Relaxed structures from a DFT study of interstitial Mn in RuSi (P213)

They can include metastable forms and reference structures, such as a clean host or a free molecule. Learned potentials proposed many of the starting structures, and made any amorphous part.

A periodic cell (MnRu36Si36, charge +2, net moment 1 μB), relaxed in DD-RSH-CAM with forces of up to 0.17 eV/Å left:
73
Lattice="0 -4.7051 -9.4102 -9.4102 0 4.7051 -4.7051 9.4102 0" pbc="T T T"
Ru -5.248 2.953 -7.679
Si -2.822 -2.77 -7.479
Si -5.065 -4.348 -6.715
Si -5.112 0.431 -6.698
Si -5.144 5.134 -6.698
Ru -2.928 -0.564 -6.493
Ru -7.592 4.176 -6.536
Ru -7.54 -0.591 -6.44
Ru -6.365 -3.054 -5.392
Ru -1.787 -2.904 -5.286
Ru -11.166 1.784 -5.262
Ru -6.422 1.946 -5.348
Si -4.266 -1.97 -5.133
Si -8.972 2.823 -5.119
Si -4.255 2.819 -5.095
Si -11.378 -0.387 -4.279
Si -1.92 -0.419 -4.309
Si -6.3 -0.038 -4.333
Si -11.322 4.265 -4.324
Si -6.603 4.305 -4.308
Ru -8.821 -4.093 -4.19
Ru -4.086 0.603 -4.172
Ru -8.815 0.65 -4.144
Ru -8.796 5.242 -4.139
Ru -4.166 5.268 -4.131
Mn -7.743 -1.634 -4.004
Ru -10.054 -1.796 -2.952
Ru -5.305 -1.847 -2.954
Ru -9.963 2.937 -2.915
Ru -5.268 2.906 -2.89
Ru -5.287 7.604 -2.916
Si -12.153 1.929 -2.786
Si -2.812 1.951 -2.774
Si -7.482 6.627 -2.765
Si -7.48 1.963 -2.74
Si -12.148 6.353 -2.381
Si -9.83 0.402 -1.958
Si -5.123 0.366 -1.935
Si -9.77 5.126 -1.923
Si -5.115 5.109 -1.945
Ru -2.938 -0.61 -1.795
Ru -12.312 4.11 -1.792
Ru -7.603 4.131 -1.765
Ru -2.908 4.153 -1.785
Ru -7.649 -0.589 -1.705
Ru -1.907 1.723 -0.607
Ru -11.177 1.778 -0.602
Ru -6.51 1.751 -0.565
Ru -6.48 6.474 -0.571
Si -4.314 2.748 -0.452
Si -9.021 -1.929 -0.375
Si -8.996 2.754 -0.43
Ru -11.121 6.406 -0.406
Si -8.96 7.429 -0.401
Si -4.286 7.471 -0.446
Si -11.385 4.252 0.445
Si -6.612 4.274 0.415
Si -6.673 8.957 0.388
Si -6.64 -0.442 0.456
Ru -4.165 0.53 0.528
Ru -8.848 0.566 0.589
Ru -8.776 5.246 0.608
Ru -4.131 5.286 0.552
Ru -5.241 2.903 1.745
Ru -10.016 2.893 1.752
Ru -9.94 7.592 1.812
Si -7.44 1.919 1.921
Si -7.437 6.67 1.903
Si -12.155 6.603 1.957
Si -9.838 0.363 2.764
Si -9.777 5.134 2.768
Ru -12.322 8.801 2.898
Si -9.359 2.779 3.971

A periodic cell (MnRu36Si36, charge +2, net moment 3 μB), relaxed in DD-RSH-CAM with forces of up to 0.14 eV/Å left:
73
Lattice="0 -4.7051 -9.4102 -9.4102 0 4.7051 -4.7051 9.4102 0" pbc="T T T"
Ru -5.248 2.942 -7.67
Si -2.82 -2.768 -7.479
Si -5.066 -4.351 -6.703
Si -5.112 0.436 -6.707
Si -5.148 5.113 -6.689
Ru -7.544 -0.582 -6.453
Ru -2.931 -0.562 -6.488
Ru -7.593 4.17 -6.527
Ru -6.365 -3.037 -5.394
Ru -1.782 -2.91 -5.287
Ru -11.167 1.781 -5.262
Ru -6.415 1.946 -5.337
Si -4.264 -1.972 -5.126
Si -8.977 2.818 -5.117
Si -4.25 2.798 -5.09
Si -6.31 -0.046 -4.36
Si -11.369 -0.381 -4.28
Si -1.913 -0.426 -4.307
Si -11.325 4.273 -4.335
Si -6.61 4.304 -4.304
Ru -8.827 -4.104 -4.194
Ru -4.09 0.565 -4.154
Ru -8.819 0.655 -4.126
Ru -8.801 5.248 -4.131
Ru -4.138 5.273 -4.138
Mn -7.761 -1.628 -3.994
Ru -10.062 -1.8 -2.953
Ru -5.303 -1.825 -2.918
Ru -9.985 2.936 -2.911
Ru -5.262 2.913 -2.891
Ru -5.277 7.594 -2.916
Si -12.161 1.925 -2.783
Si -2.799 1.954 -2.788
Si -7.472 6.623 -2.764
Si -7.473 1.972 -2.749
Si -12.192 6.337 -2.39
Si -9.827 0.399 -1.95
Si -5.114 0.381 -1.92
Si -9.767 5.109 -1.919
Si -5.108 5.109 -1.94
Ru -2.932 -0.603 -1.809
Ru -12.313 4.108 -1.779
Ru -7.6 4.131 -1.769
Ru -2.904 4.148 -1.779
Ru -7.631 -0.601 -1.706
Ru -1.901 1.715 -0.617
Ru -11.193 1.769 -0.594
Ru -6.502 1.758 -0.57
Ru -6.483 6.479 -0.573
Si -9.03 -1.921 -0.378
Si -8.995 2.747 -0.433
Si -4.308 2.749 -0.445
Ru -11.131 6.44 -0.447
Si -8.955 7.443 -0.4
Si -4.287 7.475 -0.441
Si -11.362 4.265 0.438
Si -6.624 4.285 0.422
Si -6.662 8.954 0.385
Si -6.643 -0.43 0.46
Ru -4.155 0.529 0.537
Ru -4.128 5.284 0.544
Ru -8.846 0.569 0.583
Ru -8.799 5.249 0.595
Ru -10.014 2.887 1.747
Ru -5.241 2.912 1.738
Ru -9.941 7.588 1.805
Si -7.435 1.929 1.912
Si -7.442 6.662 1.906
Si -12.159 6.616 1.963
Si -9.831 0.357 2.757
Si -9.784 5.129 2.762
Ru -12.319 8.807 2.897
Si -9.361 2.772 3.963

A periodic cell (MnRu36Si36, charge +1, net moment 6 μB), relaxed in HSE06 with forces of up to 0.22 eV/Å left:
73
Lattice="0 -4.7051 -9.4102 -9.4102 0 4.7051 -4.7051 9.4102 0" pbc="T T T"
Ru -5.287 2.908 -7.651
Si -2.771 -2.745 -7.477
Si -5.053 -4.274 -6.691
Si -5.108 0.418 -6.663
Si -5.139 5.091 -6.651
Ru -7.591 -0.581 -6.482
Ru -2.922 -0.551 -6.5
Ru -7.601 4.149 -6.489
Ru -6.444 -2.968 -5.356
Ru -1.767 -2.898 -5.306
Ru -11.185 1.755 -5.318
Ru -6.485 1.787 -5.288
Si -8.993 -1.962 -5.163
Si -4.276 -1.934 -5.12
Si -4.332 2.711 -5.071
Si -8.948 2.763 -5.11
Si -11.279 4.017 -4.701
Si -11.361 -0.412 -4.325
Si -6.628 -0.368 -4.325
Si -1.937 -0.405 -4.322
Si -6.586 4.305 -4.308
Ru -8.801 -4.157 -4.15
Ru -8.838 0.595 -4.165
Ru -4.12 0.564 -4.137
Ru -8.746 5.277 -4.111
Ru -4.163 5.274 -4.119
Mn -11.064 5.38 -3.045
Ru -10.004 -1.759 -2.946
Ru -5.304 -1.715 -2.948
Ru -9.98 2.943 -2.913
Ru -5.259 2.896 -2.909
Ru -5.299 7.636 -2.946
Si -7.75 -2.396 -2.779
Si -12.196 1.947 -2.751
Si -7.452 1.919 -2.756
Si -2.749 1.942 -2.774
Si -7.445 6.7 -2.797
Si -9.864 0.47 -1.972
Si -5.103 0.441 -1.937
Si -5.102 5.109 -1.935
Ru -2.928 -0.556 -1.786
Ru -2.915 4.13 -1.797
Ru -7.684 -0.426 -1.75
Ru -12.448 4.041 -1.682
Ru -7.512 4.08 -1.741
Si -9.426 5.197 -1.65
Ru -11.194 1.78 -0.562
Ru -1.763 1.789 -0.578
Ru -11.245 6.48 -0.602
Ru -6.486 6.493 -0.593
Ru -6.454 1.776 -0.542
Si -8.998 -1.916 -0.388
Si -8.993 2.752 -0.408
Si -4.273 2.763 -0.418
Si -9.021 7.509 -0.403
Si -4.327 7.476 -0.441
Si -6.658 -0.4 0.421
Si -11.377 4.283 0.416
Si -6.581 4.309 0.435
Si -6.627 9 0.391
Ru -4.118 5.288 0.544
Ru -8.858 0.599 0.573
Ru -4.102 0.576 0.561
Ru -8.783 5.267 0.59
Ru -9.974 2.94 1.774
Ru -5.241 2.929 1.775
Ru -9.962 7.641 1.77
Si -7.452 1.957 1.897
Si -12.154 6.618 1.874
Si -7.459 6.675 1.935
Si -9.858 0.412 2.737
Si -9.778 5.102 2.766
Ru -12.381 8.801 2.796

A periodic cell (MnRu36Si36, charge -1, net moment 8 μB), relaxed in HSE06 with forces of up to 0.15 eV/Å left:
73
Lattice="0 -4.7051 -9.4102 -9.4102 0 4.7051 -4.7051 9.4102 0" pbc="T T T"
Ru -5.289 2.907 -7.642
Si -2.758 -2.724 -7.485
Si -5.054 -4.271 -6.687
Si -5.116 0.418 -6.666
Si -5.13 5.099 -6.662
Ru -7.604 -0.574 -6.495
Ru -2.944 -0.54 -6.493
Ru -7.609 4.142 -6.486
Ru -6.467 -2.961 -5.37
Ru -11.21 1.766 -5.356
Ru -1.766 -2.907 -5.313
Ru -6.487 1.779 -5.291
Si -8.995 -1.979 -5.149
Si -4.285 -1.946 -5.115
Si -4.338 2.705 -5.069
Si -8.963 2.757 -5.091
Si -11.27 4.013 -4.719
Si -11.36 -0.402 -4.336
Si -6.627 -0.385 -4.335
Si -1.945 -0.404 -4.324
Si -6.589 4.302 -4.303
Ru -8.763 -4.215 -4.151
Ru -8.814 0.589 -4.161
Ru -4.127 0.561 -4.127
Ru -8.741 5.269 -4.111
Ru -4.168 5.277 -4.119
Mn -11.077 5.377 -3.05
Ru -5.307 7.639 -2.958
Ru -10.001 -1.71 -2.93
Ru -5.308 -1.71 -2.93
Ru -5.264 2.888 -2.91
Ru -10 2.962 -2.871
Si -7.762 -2.394 -2.805
Si -2.751 1.938 -2.771
Si -12.192 1.954 -2.753
Si -7.444 6.688 -2.791
Si -7.464 1.924 -2.737
Si -9.859 0.489 -1.972
Si -5.103 0.437 -1.929
Si -5.103 5.109 -1.927
Ru -2.924 -0.563 -1.791
Ru -2.924 4.126 -1.802
Ru -7.673 -0.439 -1.733
Ru -12.454 4.038 -1.663
Ru -7.468 4.088 -1.716
Si -9.416 5.176 -1.673
Ru -11.2 1.779 -0.55
Ru -1.769 1.779 -0.593
Ru -11.23 6.479 -0.59
Ru -6.475 6.519 -0.586
Ru -6.45 1.771 -0.539
Si -9.003 -1.919 -0.398
Si -8.997 2.763 -0.418
Si -4.27 2.761 -0.42
Si -9.012 7.509 -0.41
Si -4.306 7.489 -0.435
Si -6.658 -0.402 0.426
Si -11.38 4.282 0.425
Si -6.576 4.331 0.445
Si -6.611 9.003 0.384
Ru -4.122 5.295 0.545
Ru -8.864 0.607 0.567
Ru -4.089 0.579 0.568
Ru -8.799 5.275 0.587
Ru -9.973 2.939 1.775
Ru -5.245 2.928 1.769
Ru -9.949 7.635 1.758
Si -7.457 1.957 1.892
Si -12.153 6.616 1.858
Si -7.463 6.678 1.934
Si -9.846 0.405 2.745
Si -9.785 5.1 2.779
Ru -12.374 8.795 2.757

A periodic cell (MnRu36Si36, charge +3, net moment 2 μB), relaxed in DD-RSH-CAM with forces of up to 0.14 eV/Å left:
73
Lattice="0 -4.7051 -9.4102 -9.4102 0 4.7051 -4.7051 9.4102 0" pbc="T T T"
Ru -5.224 2.948 -7.666
Si -2.771 -2.707 -7.47
Si -5.157 -4.281 -6.614
Si -5.106 0.419 -6.607
Si -5.075 5.15 -6.62
Ru -2.906 -0.554 -6.466
Ru -7.61 -0.539 -6.492
Ru -7.63 4.17 -6.459
Ru -6.468 -2.888 -5.269
Ru -1.785 -2.909 -5.282
Ru -11.121 1.775 -5.279
Ru -6.479 1.82 -5.292
Si -8.967 -1.899 -5.099
Si -4.279 -1.927 -5.122
Si -8.964 2.781 -5.094
Si -4.276 2.79 -5.144
Si -11.292 -0.451 -4.325
Si -6.616 -0.382 -4.304
Si -1.982 -0.429 -4.317
Si -11.318 4.33 -4.274
Si -6.637 4.32 -4.284
Ru -4.133 5.314 -4.168
Ru -8.806 0.589 -4.139
Ru -4.132 0.603 -4.138
Ru -8.836 5.297 -4.134
Ru -8.706 -3.995 -4.01
Ru -5.25 7.666 -3.002
Ru -5.241 -1.756 -2.931
Ru -9.953 -1.741 -2.891
Ru -9.963 2.925 -2.92
Ru -5.258 2.946 -2.947
Si -7.449 1.967 -2.781
Si -2.794 2.004 -2.76
Si -7.459 6.673 -2.775
Si -7.39 -2.681 -2.721
Si -12.152 1.934 -2.719
Si -9.799 0.45 -1.952
Si -5.128 0.457 -1.96
Si -5.117 5.117 -2.005
Si -9.808 5.141 -1.948
Ru -7.571 -0.515 -1.799
Ru -2.95 -0.536 -1.779
Ru -12.286 4.149 -1.77
Ru -7.603 4.173 -1.818
Ru -2.9 4.17 -1.827
Mn -5.349 8.762 -0.707
Ru -11.176 1.792 -0.557
Ru -6.464 1.855 -0.596
Ru -11.177 6.513 -0.562
Ru -6.416 6.451 -0.597
Si -8.981 -1.908 -0.476
Ru -1.76 1.786 -0.523
Si -8.986 2.833 -0.475
Si -4.277 2.835 -0.41
Si -3.96 7.101 -0.439
Si -9.013 7.491 -0.443
Si -6.588 -0.372 0.397
Si -11.347 4.329 0.408
Si -6.627 4.28 0.401
Ru -8.749 0.638 0.454
Ru -8.793 5.326 0.526
Ru -4.261 0.647 0.602
Ru -4.073 5.165 0.633
Si -6.996 9.028 0.709
Ru -9.933 2.986 1.724
Ru -5.269 2.94 1.814
Ru -9.967 7.633 1.784
Si -7.442 1.974 1.938
Si -7.433 6.645 1.936
Si -12.139 6.674 1.895
Si -9.952 0.745 2.316
Si -9.774 5.162 2.716
Ru -12.332 8.876 2.921

A periodic cell (MnRu36Si36, charge +1, net moment 4 μB), relaxed in DD-RSH-CAM with forces of up to 0.14 eV/Å left:
73
Lattice="0 -4.7051 -9.4102 -9.4102 0 4.7051 -4.7051 9.4102 0" pbc="T T T"
Ru -5.279 2.909 -7.647
Si -2.777 -2.742 -7.478
Si -5.034 -4.256 -6.71
Si -5.108 0.42 -6.666
Si -5.131 5.101 -6.653
Ru -7.584 -0.582 -6.476
Ru -2.92 -0.538 -6.503
Ru -7.582 4.159 -6.491
Ru -6.441 -2.964 -5.369
Ru -1.773 -2.889 -5.301
Ru -11.185 1.743 -5.319
Ru -6.486 1.788 -5.285
Si -9.001 -1.958 -5.16
Si -4.273 -1.928 -5.115
Si -8.924 2.745 -5.119
Si -4.335 2.711 -5.069
Si -11.165 4.015 -4.788
Si -11.367 -0.417 -4.325
Si -6.625 -0.375 -4.322
Si -1.939 -0.408 -4.318
Si -6.585 4.312 -4.304
Ru -8.798 -4.146 -4.155
Ru -8.837 0.588 -4.166
Ru -4.123 0.557 -4.141
Ru -8.761 5.27 -4.129
Ru -4.169 5.282 -4.126
Mn -11.084 5.374 -3.078
Ru -10.018 -1.758 -2.937
Ru -5.31 -1.725 -2.938
Ru -9.974 2.939 -2.905
Ru -5.259 2.892 -2.907
Ru -5.309 7.633 -2.935
Si -7.777 -2.391 -2.75
Si -7.455 1.927 -2.756
Si -2.753 1.942 -2.776
Si -12.195 1.958 -2.758
Si -7.461 6.685 -2.781
Si -9.868 0.472 -1.973
Si -5.108 0.441 -1.935
Si -5.102 5.118 -1.936
Ru -2.933 -0.56 -1.788
Ru -7.505 4.096 -1.754
Ru -2.911 4.139 -1.803
Ru -7.674 -0.408 -1.745
Ru -12.446 4.033 -1.655
Si -9.484 5.114 -1.609
Ru -11.193 1.782 -0.554
Ru -1.777 1.79 -0.579
Ru -11.255 6.49 -0.614
Ru -6.489 6.498 -0.578
Ru -6.466 1.787 -0.536
Si -9.007 -1.902 -0.381
Si -8.979 2.748 -0.401
Si -4.275 2.766 -0.426
Si -9.022 7.49 -0.399
Si -4.317 7.486 -0.435
Si -6.652 -0.401 0.424
Si -11.376 4.292 0.434
Si -6.581 4.31 0.434
Si -6.625 9 0.39
Ru -4.119 5.293 0.537
Ru -8.865 0.592 0.567
Ru -4.105 0.576 0.55
Ru -8.774 5.253 0.6
Ru -9.972 2.93 1.778
Ru -5.234 2.927 1.771
Ru -9.96 7.642 1.784
Si -7.457 1.961 1.891
Si -12.154 6.625 1.869
Si -7.457 6.681 1.932
Si -9.86 0.411 2.745
Si -9.776 5.098 2.768
Ru -12.393 8.808 2.788

A periodic cell (MnRu36Si36, charge -1, net moment 4 μB), relaxed in DD-RSH-CAM with forces of up to 0.20 eV/Å left:
73
Lattice="0 -4.7051 -9.4102 -9.4102 0 4.7051 -4.7051 9.4102 0" pbc="T T T"
Ru -5.278 2.903 -7.654
Si -2.777 -2.729 -7.474
Si -5.066 -4.301 -6.674
Si -5.121 0.421 -6.663
Si -5.123 5.096 -6.653
Ru -7.585 -0.556 -6.479
Ru -2.949 -0.531 -6.487
Ru -7.578 4.161 -6.504
Ru -6.489 -2.964 -5.404
Ru -1.766 -2.896 -5.305
Ru -11.18 1.74 -5.315
Ru -6.479 1.803 -5.285
Si -8.987 -1.964 -5.145
Si -4.299 -1.952 -5.104
Si -4.317 2.729 -5.081
Si -8.955 2.782 -5.122
Si -11.414 3.959 -4.649
Si -11.367 -0.417 -4.33
Si -6.627 -0.374 -4.325
Si -1.946 -0.409 -4.314
Si -6.568 4.299 -4.319
Ru -8.832 0.605 -4.169
Ru -8.782 -4.198 -4.149
Ru -4.111 0.581 -4.128
Ru -8.713 5.247 -4.114
Ru -4.153 5.279 -4.143
Mn -10.986 5.49 -3.139
Ru -10.018 -1.715 -2.921
Ru -5.302 -1.662 -2.911
Ru -9.981 2.937 -2.915
Ru -5.252 2.899 -2.903
Ru -5.305 7.621 -2.941
Si -7.449 1.929 -2.761
Si -2.743 1.948 -2.769
Si -7.469 6.682 -2.77
Si -7.817 -2.41 -2.73
Si -12.2 1.929 -2.743
Si -9.867 0.484 -1.978
Si -5.081 0.463 -1.916
Si -5.099 5.117 -1.944
Ru -2.903 -0.558 -1.782
Ru -7.678 -0.401 -1.751
Ru -2.904 4.152 -1.81
Ru -12.41 4.047 -1.698
Ru -7.494 4.088 -1.737
Si -9.513 5.036 -1.588
Ru -11.186 1.785 -0.555
Ru -1.77 1.8 -0.584
Ru -11.259 6.497 -0.637
Ru -6.488 6.495 -0.583
Ru -6.461 1.785 -0.532
Si -4.333 7.475 -0.46
Si -9.004 -1.899 -0.388
Si -8.964 2.732 -0.403
Si -4.266 2.768 -0.42
Si -9.021 7.485 -0.421
Si -6.645 -0.412 0.417
Si -11.362 4.293 0.415
Si -6.578 4.313 0.444
Si -6.619 9.016 0.396
Ru -4.124 5.288 0.532
Ru -8.865 0.586 0.57
Ru -4.104 0.579 0.561
Ru -8.77 5.248 0.588
Ru -9.966 2.929 1.773
Ru -5.241 2.928 1.771
Ru -9.947 7.623 1.767
Si -7.467 1.968 1.883
Si -12.137 6.611 1.86
Si -7.459 6.679 1.938
Si -9.851 0.398 2.758
Si -9.77 5.105 2.755
Ru -12.376 8.781 2.756
